Within DFT-PBEsol, SnNi2 (Fd-3m, #227) (remark: without LO-TO splitting) is found to have a highest Γ-point phonon frequency of 339 cm⁻¹.

Bi2OS2 (P4/nmm, #129) (+2% biaxial strain in the (001) plane) was studied in HSE06+D3, where its calculated band gap equals 1.29 eV. Experimentally, unstrained Bi2OS2 (tetragonal layered, CeOBiS2 type, P4/nmm) has a band gap of 0.99 eV (powder, diffuse reflectance).

Within DFT-r2SCAN, In2CuNb (P4/mmm, #123) is found to have a ρ(300 K) of 9.6 uOhm cm.

LiPt2Ru (P4/mmm, #123) was studied in LAK, where its cell volume per atom equals 14.7 Å3/atom.